{"formula": "FLi2", "sg": "No. 164", "xc": "PBEsol", "DOS near EF (about ±0.2 eV) [states/eV per atom]": 0.135, "Drude ħω_p (rms average over x, y and z) [eV]": 4.444, "ab-plane unscreened plasma frequency [eV]": 5.356, "c-axis Drude plasma frequency [eV]": 1.365, "ρ0λ averaged over transport directions [10⁻¹⁶ Ω m²]": 20.28, "resistivity–mean free path product in the basal plane [10⁻¹⁶ Ω m²]": 13.96}
{"formula": "CHfNTi", "sg": "No. 156", "case": "constrained to the HfMoCN lattice", "xc": "r2SCAN+D3(BJ)-ATM", "DOS near EF (about ±0.2 eV) [states/eV per atom]": 0.558, "mean Fermi speed [10⁵ m/s]": 3.249}
{"formula": "K", "sg": "Im-3m", "case": "-0.8% biaxial strain in the (110) plane", "experiment": "unstrained K (Im-3m): plasma energy = 3.9 eV", "xc": "PBEsol", "DOS near EF (about ±0.2 eV) [states/eV per atom]": 0.733, "mean Fermi speed [10⁵ m/s]": 8.360, "Drude ħω_p (rms average over x, y and z) [eV]": 4.235, "ρ0λ averaged over transport directions [10⁻¹⁶ Ω m²]": 21.72, "strain energy per atom [meV atom⁻¹]": 0.150, "mean in-plane stress σ∥ (positive = tensile) [GPa]": -0.052}
{"formula": "Al2NbRu", "sg": "No. 119", "xc": "PBEsol", "DOS near EF (about ±0.2 eV) [states/eV per atom]": 0.538, "mean Fermi speed [10⁵ m/s]": 3.694, "Hill-averaged shear modulus GH [GPa]": 55.44, "E_Hill [GPa]": 150.9, "C11 [GPa]": 234.1, "C12 [GPa]": 154.1}
{"formula": "antifluorite Mg2Sn", "sg": "No. 225", "experiment": "shear modulus = 34.2 GPa (Voigt average from measured stiffnesses), C11 = 82 GPa, C12 = 20.8 GPa (sound velocities), C44 = 36.6 GPa", "xc": "PBEsol", "DOS near EF (about ±0.2 eV) [states/eV per atom]": 0.080, "Hill-averaged shear modulus GH [GPa]": 28.81, "E_Hill [GPa]": 70.94, "C11 [GPa]": 76.71, "C12 [GPa]": 27.62, "C44 [GPa]": 32.06}
{"formula": "Ag3In", "sg": "P-3m1", "xc": "PBE", "DOS near EF (about ±0.2 eV) [states/eV per atom]": 0.298, "mean Fermi speed [10⁵ m/s]": 10.75}
{"formula": "B2 YZn", "xc": "r2SCAN", "DOS near EF (about ±0.2 eV) [states/eV per atom]": 0.904, "mean Fermi speed [10⁵ m/s]": 3.867, "Drude ħω_p (rms average over x, y and z) [eV]": 4.490, "ρ0λ averaged over transport directions [10⁻¹⁶ Ω m²]": 11.36}
{"formula": "MgNi2Sb", "sg": "No. 225", "xc": "WC", "DOS near EF (about ±0.2 eV) [states/eV per atom]": 0.444, "mean Fermi speed [10⁵ m/s]": 5.984}
{"formula": "RhRu", "sg": "No. 166", "xc": "r2SCAN", "DOS near EF (about ±0.2 eV) [states/eV per atom]": 0.978, "mean Fermi speed [10⁵ m/s]": 6.369, "Drude ħω_p (rms average over x, y and z) [eV]": 9.473, "ab-plane unscreened plasma frequency [eV]": 9.758, "c-axis Drude plasma frequency [eV]": 8.876, "ρ0λ averaged over transport directions [10⁻¹⁶ Ω m²]": 4.084}
{"formula": "Ta2AsP", "sg": "P-6m2", "xc": "r2SCAN", "DOS near EF (about ±0.2 eV) [states/eV per atom]": 0.141, "Hill-averaged shear modulus GH [GPa]": 124.4, "E_Hill [GPa]": 308.3, "C11 [GPa]": 286.6, "C12 [GPa]": 113.3, "C13 [GPa]": 150.9}
{"formula": "theta-TaN", "sg": "P-6m2", "xc": "PBE", "DOS near EF (about ±0.2 eV) [states/eV per atom]": 0.034}
{"formula": "D022 Al3Nb", "case": "at a pressure of 5 GPa", "xc": "r2SCAN", "DOS near EF (about ±0.2 eV) [states/eV per atom]": 0.110}
{"formula": "AlB2-type B2Nb", "xc": "r2SCAN", "DOS near EF (about ±0.2 eV) [states/eV per atom]": 0.336, "mean Fermi speed [10⁵ m/s]": 8.428, "Drude ħω_p (rms average over x, y and z) [eV]": 8.620, "ab-plane unscreened plasma frequency [eV]": 8.482, "c-axis Drude plasma frequency [eV]": 8.889, "ρ0λ averaged over transport directions [10⁻¹⁶ Ω m²]": 6.038}
{"formula": "AuGeSc", "sg": "No. 186", "case": "-4.5% biaxial (0001) strain at constant perpendicular cell length", "xc": "AM05", "remark": "doubtful", "DOS near EF (about ±0.2 eV) [states/eV per atom]": 0.190}
{"formula": "CMo2Si", "sg": "No. 25", "xc": "r2SCAN", "DOS near EF (about ±0.2 eV) [states/eV per atom]": 0.470, "mean Fermi speed [10⁵ m/s]": 4.038, "Drude ħω_p (rms average over x, y and z) [eV]": 4.377, "ρ0λ averaged over transport directions [10⁻¹⁶ Ω m²]": 12.46}
{"formula": "hexagonal NiSb", "xc": "SCAN", "DOS near EF (about ±0.2 eV) [states/eV per atom]": 0.450, "mean Fermi speed [10⁵ m/s]": 7.233}